Calculated properties

Within MACE-MPA-0 (machine-learned potential), MnAu2Sn6 [Immm] (remark: doubtful: it relaxed to a cell whose proportions differ from the given one's by over 8%) is found to have a cell volume per atom of 25.1 A^3/atom.
InGa2AlAs4 [C2] was studied in PBEsol, where its cell volume per atom equals 24.0 A^3/atom.
Cr8Co [C2/m] was studied in PET-OMat-S (machine-learned potential), where its cell volume per atom equals 11.5 A^3/atom.
KSn2Se2S2 [P1] was studied in PBEsol, where its cell volume per atom equals 30.5 A^3/atom.
Ca2Ag [P-62m] was studied in PBEsol, where its cell volume per atom equals 29.4 A^3/atom.
Within GFN1-xTB (tight binding), tetragonal silver tetraiodocadmate [I-42m] is found to have a cell volume per atom of 37.9 A^3/atom.
disilicon dinitride oxide [Cmc2_1] was studied in LAK, where its cell volume per atom equals 11.9 A^3/atom. When it is measured, the volume is 11.76 Å³/atom (diffraction).
Hf3Ni4Ge2Si2 [Immm] was studied in PET-OMat-S (machine-learned potential), where its cell volume per atom equals 14.5 A^3/atom.